Calculated properties

According to r²SCAN, the Sc2Nb2AuAg (010) surface (Cm, no. 8) (t_film = 4.5 Å) has a surface energy of 1.70 J/m2.
According to GGA-PBEsol, Al substituting for Sn in SiSn (R-3m) (12.5% Al) has a lattice constant a of 4.093 Å, a lattice constant c of 21.34 Å, a mean distance from the doped site to its 4 nearest neighbours of 2.556 Å and a change in volume per atom of -3.313 %.
At the GGA-PBE level, the Nb2WMo2 (101) surface (I4/mmm, no. 139) (t_film = 6.3 Å) shows a density of states within about 0.2 eV of the Fermi level of 1.083 states/eV per atom.
According to PBE+D3, InTe (R3m, no. 160) has a theoretical band gap of 0.21 eV. Measurements on InTe (I4/mcm) find a band gap of 0.22 eV (polycrystal, optical absorption).
According to GGA-PBE, the neutral point defect V_Cl (next to 2 Ca and 2 Sn) in Ca2SnPCl3 (P4/mmm, no. 123) (28-atom supercell, referenced to the pure elements) has a defect formation energy of 2.89 eV.
At the PET-OMAD-S (machine-learned potential) level, the point defect W_Hf (14-fold site) in Hf5Sb4 (P63/mcm, no. 193) (1/20 substitution) shows a substitution energy of 2.36 eV.
At the PET-OMat-S (machine-learned potential) level, AuInTe2 (R3m, no. 160) shows an energy of formation of -0.23 eV/atom.
At the LDA level, KS (P-62m) shows a volume of 27.8 Å³/atom.